Calculated properties

Task: estimate the vdW-DF2 result for kesterite CZTSe.
Answer: mean atomic volume 26.4 A^3/atom
Experiment gives Cu2ZnSnSe4 (I-42m) a volume of 22.93 Å³/atom (diffraction).

Task: estimate the GGA-PBEsol result for MnNa₃Cl₅ in I4/mcm, No. 140 (remark: doubtful: the cell is unstable against strain in DFT).
Answer: elastic constant C11 24.95 GPa, elastic constant C12 13.30 GPa, elastic constant C13 14.14 GPa, elastic constant C33 22.97 GPa and elastic constant C44 -1.37 GPa

Q: What does r²SCAN give for InAu₈ in I4/mmm, No. 139 (-1.5% uniaxial strain along [110])?
A: The length of lattice vector a is 8.743 Å, the cell parameter along the c axis is 4.221 Å, the crystallographic density Dx is 17.40 g/cm3, the mean nearest-neighbor separation is 2.913 Å, the shortest In–X distance (X in the first shell) is 2.916 Å and the distance from In to its farthest first-shell neighbor is 2.968 Å.

Task: estimate the r²SCAN result for Sn₄InPd₂Au in P3̄m1, No. 164 (on the lattice of AuCu2InSn4).
Answer: DOS within ~0.2 eV of EF 0.362 states/eV per atom

Q: What does SevenNet-l3i5 (machine-learned potential) give for GaScSi₂ in P3̄m1, No. 164?
A: The enthalpy of formation is -0.33 eV per atom.

Task: estimate the BEEF-vdW result for SnCu₂SiBr₁₂ in P1̄, No. 2.
Answer: DOS within ~0.4 eV of EF 0.368 states/eV per atom

Task: estimate the SCAN+rVV10 result for AgY₂ in P6̄2m, No. 189 (at 2 GPa).
Answer: DOS within ~0.2 eV of EF 0.638 states/eV per atom

Task: estimate the GGA-PBEsol result for NiPtZr₂Si₄ in Pm, No. 6 (-1.5% biaxial strain in the (100) plane).
Answer: mean atomic volume 15.3 A^3/atom

Q: What does r²SCAN give for Co₂PtSc in P4/mmm, No. 123?
A: The crystallographic density Dx is 10.49 g/cm3, the mean nearest-neighbor separation is 2.628 Å, the length of lattice vector a is 3.716 Å, the cell parameter along the c axis is 4.100 Å and the mean bond length between the Co site and its 12 nearest neighbours is 2.721 Å.

Task: estimate the GGA-PBEsol result for Zn₂Pd₂Co₂ZrHf in P4̄m2, No. 115.
Answer: DOS within ~0.2 eV of EF 0.634 states/eV per atom

Q: What does SCAN+rVV10 give for K2Hf2O5 in C2/m?
A: The enthalpy of formation is -3.14 eV per atom.

Q: What does GGA-PBEsol give for NiTlF₃ in Pm3̄m, No. 221 (on the lattice of TlPdF3)?
A: The GH is 22.78 GPa, the E_VRH is 58.27 GPa, the elastic constant C11 is 67.22 GPa, the elastic constant C12 is 32.22 GPa, the elastic constant C44 is 27.18 GPa and the maximum spin magnetic moment on a single atom is 1.732 Bohr magnetons.

Q: What does HSE give for AgHfSi₂ in P4/nmm, No. 129?
A: The lowest zone-centre optic mode frequency (negative when imaginary) is 61.57 cm⁻¹.

Task: estimate the GGA-PBEsol result for ScV2B6 in P6/mmm (P6/mmm order with 42% unlike pairs).
Answer: enthalpy of formation -0.86 eV per atom

Q: What does r²SCAN give for Rb2AgYF6 in Fm-3m?
A: The strong-absorption edge at α = 10 × 10⁴ cm⁻¹ is 6.879 eV, the reflectivity R(λ = 589 nm) is 4.040 %, the n at 589 nm is 1.503, the k at 589 nm is 0.000, the n at 193 nm is 1.661 and the k at 193 nm is 0.041.

Q: What does r²SCAN give for CdZr3O in Cmcm (on the lattice of MgZr3O)?
A: The DOS within ~0.2 eV of EF is 0.608 states/eV per atom, the GH is 65.01 GPa, the E_VRH is 165.2 GPa, the Poisson's ratio (Voigt–Reuss–Hill average) is 0.271, the longitudinal wave velocity of the polycrystalline aggregate is 5.353 km/s and the polycrystalline shear wave velocity is 3.002 km/s.